{"formula": "Pb2SnSe2Te(010) surface", "sg": "No. 44", "case": "6.2 Å thick film", "xc": "PET-MAD-S 1.6 (machine-learned potential)", "surface energy σ [J/m^2]": 0.12}
{"formula": "L12 AgAu3", "xc": "PET-OMAD-S (machine-learned potential)", "arithmetic mean of the Voigt and Reuss shear moduli [GPa]": 28.39, "modulus of elasticity (Hill average) [GPa]": 79.97, "ΔH_mix from the Fm-3m end members Au and Ag [meV atom⁻¹]": -42.84}
{"formula": "GeSSe", "sg": "No. 156", "xc": "PBE+D3(BJ)", "formation energy per atom [eV/atom]": -0.25}
{"formula": "RuTi(110) surface", "sg": "No. 221", "case": "12.8 Å thick film", "xc": "LDA", "vacuum work function [eV]": 4.73}
{"formula": "TiNi2In", "sg": "Fm-3m", "case": "Hf substituting for Ti, 25% Hf", "xc": "PBEsol", "density of electronic states g(E) within roughly 0.4 eV on either side of the Fermi level [states/eV per atom]": 0.748}
{"formula": "NaLiSeS", "sg": "No. 156", "xc": "PBE", "cell volume per atom [A^3/atom]": 21.4}
{"formula": "ordered Ga0.5Al0.5As", "sg": "No. 8", "xc": "SevenNet-0+D3(BJ) (machine-learned potential)", "cell volume per atom [A^3/atom]": 22.8}
{"formula": "YSc5N6", "sg": "No. 12", "xc": "PBE", "lattice constant a [Å]": 10.22, "b [Å]": 4.590, "c lattice constant [Å]": 6.472, "crystallographic density Dx [g cm⁻³]": 4.583, "average nearest-neighbor distance [Å]": 2.243, "cell angle beta (conventional cell) [degrees]": 108.4}
{"formula": "InSbSeTe2", "sg": "No. 160", "xc": "PBE+D3(BJ)", "lattice constant a [Å]": 4.222, "c lattice constant [Å]": 28.39, "crystallographic density Dx [g cm⁻³]": 6.487, "average nearest-neighbor distance [Å]": 2.905, "avg. interlayer spacing [Å]": 9.462}
{"formula": "MgZn2SeTe2", "sg": "Imm2", "xc": "HSE06@PBE", "calculated bandgap [eV]": 2.08}
{"formula": "ordered Ga0.75Al0.25Sb", "sg": "No. 25", "case": "Sn_Sb center (next to 2 Al and 2 Ga), site fraction 1/16", "xc": "PBEsol", "remark": "doubtful", "substitutional energy [eV]": 0.65}
{"formula": "γ′-TiCo3(111) surface", "case": "6.1 Å thick film", "xc": "PBEsol", "max. atomic spin moment ms [Bohr magnetons]": 1.349}
{"formula": "WGeSi", "sg": "No. 8", "case": "Sb_Ge center (site 3 of 5), 6.67% Sb-doped", "xc": "r²SCAN", "density of electronic states g(E) within roughly 0.4 eV on either side of the Fermi level [states/eV per atom]": 0.162}
{"formula": "NbW2S3Se3", "sg": "No. 8", "xc": "LDA", "remark": "doubtful: it includes the strain energy of another functional's geometry", "formation energy per atom [eV/atom]": -0.92}
{"formula": "In3AlGa2S3Se3", "case": "As_Se center in a sheet, site fraction 1/9", "xc": "PBEsol", "calculated largest Eg near the Fermi energy [eV]": 1.020, "calculated energy gap between occupied and unoccupied states [eV]": 0.000}
{"formula": "cubic BaF2(111) surface", "case": "10.9 Å thick film", "xc": "HSE06", "calculated smallest direct gap [eV]": 7.780, "experiment": "bulk BaF2 (fluorite, Fm-3m): smallest direct gap 11.0 eV (single crystal, Γ15-Γ1 interband transition, above exciton peak, reflection spectra)"}
{"formula": "Nb2W2S5Te3", "sg": "No. 6", "xc": "PET-OMat-S (machine-learned potential)", "remark": "doubtful: it includes the strain energy of another functional's geometry", "formation energy per atom [eV/atom]": -0.65}
{"formula": "zinc-blende CdTe", "sg": "F-43m", "case": "In substituting for Cd, 1 in 16", "xc": "PBEsol", "lattice constant a [Å]": 6.524, "mean distance between the dopant and its 4 nearest neighbours [Å]": 2.918, "lattice volume change on a per-atom basis [%]": 1.292}
{"formula": "ordered TiGe0.5Si1.5(100) surface", "sg": "No. 5", "case": "4.2 Å thick film", "xc": "PBE", "vacuum work function [eV]": 4.25}
{"formula": "ordered In0.75Ga0.25Se", "sg": "No. 156", "case": "V_Ga⁰ center, 32-site supercell, all Δμ = 0 relative to the elemental phases", "xc": "LDA", "remark": "doubtful: it includes the strain energy of another functional's geometry", "defect formation enthalpy ΔHf [eV]": 2.32}
{"formula": "GaAlN2", "sg": "Cm", "case": "neutral Al vacancy (site 1 of 2), under -3.6% of biaxial strain in the (100) plane ({0001} on the underlying hexagonal axes), 32-atom cell", "xc": "PBE", "average outward displacement of the defect's nearest neighbors [Å]": 0.198, "largest host-atom relaxation distance [Å]": 0.274}
{"formula": "MnP-type PtGe", "sg": "Pnma", "xc": "revPBE", "density of electronic states g(E) within roughly 0.2 eV on either side of the Fermi level [states/eV per atom]": 0.249}
{"formula": "MgScAlO4", "sg": "R3m", "case": "(11-20) surface, 8.2 Å film", "xc": "HSE06", "calculated smallest direct gap [eV]": 5.041}
{"formula": "CdF2", "sg": "No. 139", "case": "O_F center, biaxial ε∥ = -1.2% on (001), 6.25% O", "xc": "PBEsol", "remark": "doubtful", "c lattice constant [Å]": 5.448}
{"formula": "Fe2Ni(10-11) surface", "sg": "No. 164", "case": "7.9 Å thick film", "xc": "PBEsol", "magnetic moment [μ_B/atom]": 2.00}
{"formula": "InGaS3", "sg": "Cm", "case": "Ti substituting for Ga, 16.7% Ti", "xc": "revPBE", "calculated largest Eg near the Fermi energy [eV]": 0.878, "calculated energy gap between occupied and unoccupied states [eV]": 0.244, "experiment": "undoped InGaS3 (P61): band gap 2.73 eV (imaging spectroscopic ellipsometry)"}
{"formula": "ordered CdTe0.25S0.75", "sg": "No. 215", "xc": "PBE", "remark": "doubtful: it includes the strain energy of another functional's geometry", "ΔE_mix vs. F-43m CdTe and F-43m CdS [meV atom⁻¹]": 31.40}
{"formula": "NiCuAg", "sg": "No. 63", "xc": "PBE", "highest Gamma-point phonon wavenumber of the calculated cell [cm-1]": 235.0}
{"formula": "rock-salt ZrN", "sg": "Fm-3m", "xc": "LDA", "density of electronic states g(E) within roughly 0.4 eV on either side of the Fermi level [states/eV per atom]": 0.311}
{"formula": "NaAgO", "sg": "F-43m", "case": "(110) surface, 9.9 Å film", "xc": "r²SCAN", "remark": "doubtful: so small a gap may close between the k-points", "calculated bandgap [eV]": 0.05}
{"formula": "ZnCd3TeSe2S", "sg": "Cm", "xc": "PET-OMAD-S (machine-learned potential)", "polycrystalline shear wave velocity [km s⁻¹]": 1.764, "θD from the mean sound velocity [K]": 196.7}
{"formula": "calcite-type ScBO3", "case": "Ge_B center, site fraction 1/8", "xc": "PBE", "net spin magnetization integrated over the cell [Bohr magnetons]": 1, "max. atomic spin moment ms [Bohr magnetons]": 0.247}